First-principles data

formula, space group, system, expt., theory, remark, result
CaIrIn, "Pnma, no. 62", -, -, DFT (PBEsol), without LO-TO splitting, ω_max(Γ) 207 cm-1
K3LuH2F4, C2/m, -, -, r2SCAN+rVV10, -, calculated bandgap energy 4.78 eV
Ru3CuAl2, P3m1, -, -, DFT (r2SCAN), -, volume per atom 13.5 Å³ per atom
Co2Sn3, P-4c2, -1% biaxial strain in the (001) plane, -, MACE-MPA-0 (machine-learned potential), -, elastic strain energy 2.052 meV per atom; mean biaxial stress (tension positive) -1.835 GPa
carbon (C), "R-3m, no. 166", -1% strain applied along the [0001] axis, unstrained C (Fd-3m): volume = 5.67 Å³/atom (diffraction), r2SCAN+rVV10, -, volume per atom 8.8 Å³ per atom
Li2TaBiSe6, "R-3, no. 148", -, -, PET-OMat-S (machine-learned potential), -, formation energy per atom -0.56 eV per atom
InSbSe2, "P4/mmm, no. 123", -, -, hybrid DFT (HSE06), -, volume per atom 25.6 Å³ per atom
ReSn3S2Se6, "P3m1, no. 156", -, -, r2SCAN-L, doubtful: it includes the strain energy of another functional's geometry, formation energy per atom -0.31 eV per atom
FeCo2Ga, "P4/mmm, no. 123", -, "FeCo2Ga (Fm-3m): formation enthalpy = -103 kJ/mol (give or take 0.027, at 298 K, by direct synthesis calorimetry)", DFT (r2SCAN), -, formation energy per atom -0.22 eV per atom
ZrTa3O6, "R-3, no. 148", -, -, MACE-MPA-0 (machine-learned potential), -, volume per atom 14.4 Å³ per atom
NbSn2, "P6_422, no. 181", -, NbSn2 (Fddd): volume = 22.19 Å³/atom (diffraction), DFT (PBEsol), -, volume per atom 20.3 Å³ per atom
dibarium trisilicate (Ba2Si3O8), "P2_1, no. 4", under biaxial strain of +1.5% in the (001) plane, "unstrained Ba2Si3O8 (P21/c): refractive index = 1.625 (at 589 nm, middle principal value)", DFT (PBEsol), -, lowest ω_opt(Γ) (< 0 if imaginary) 40.40 cm-1; average electronic part of the relative permittivity 2.849; long-wavelength index of refraction (isotropic average) 1.688
NaCl-type scandium monoselenide, -, under biaxial strain of -3% in the (111) plane, unstrained ScSe (Fm-3m): volume = 20.09 Å³/atom (diffraction), DFT (PBEsol), -, volume per atom 19.2 Å³ per atom
In2GaPAs2, "Imm2, no. 44", -, -, DFT (PBEsol), -, lowest ω_opt(Γ) (< 0 if imaginary) 51.37 cm-1
La2Ni4CuSi3, "P-4m2, no. 115", -, -, LAK, doubtful: it includes the strain energy of another functional's geometry, formation energy per atom -0.54 eV per atom
MoNb2WSe8, Pmm2, -, -, r2SCAN+D3(BJ), -, volume per atom 21.2 Å³ per atom
Mo3NP, "Cmcm, no. 63", -, -, DFT (PBEsol), -, volume per atom 12.4 Å³ per atom
MoTa2Nb4, C2/m, at 6 GPa, -, DFT (r2SCAN), -, calculated bandgap energy 0.00 eV
Hf6Sn2As, P-62m, -, -, MGGAC, -, calculated bandgap energy 0.00 eV
PdCuIn2Bi4, P3m1, -, -, DFT (PBEsol), -, electronic DOS in a window of about ±0.2 eV centered on the Fermi energy 0.588 states/eV per atom
Nb3Zn2, "I4/mmm, no. 139", -, -, r2SCAN+SOC, -, volume per atom 16.8 Å³ per atom
Y6Au4AlGa, Pmmm, -, -, r2SCAN+D3(BJ)-ATM, -, volume per atom 22.8 Å³ per atom
HfGe, "P6_3/mmc, no. 194", -, -, MACE-MPA-0 (machine-learned potential), doubtful: it relaxed to a cell whose proportions differ from the given one's by over 8%, volume per atom 19.9 Å³ per atom
VSn3S2Se6, "P2/m, no. 10", -, -, rev-vdW-DF2, -, electronic DOS in a window of about ±0.4 eV centered on the Fermi energy 0.394 states/eV per atom; near-EF spin polarization 39.19 %; maximum spin magnetic moment on a single atom 1.081 Bohr magnetons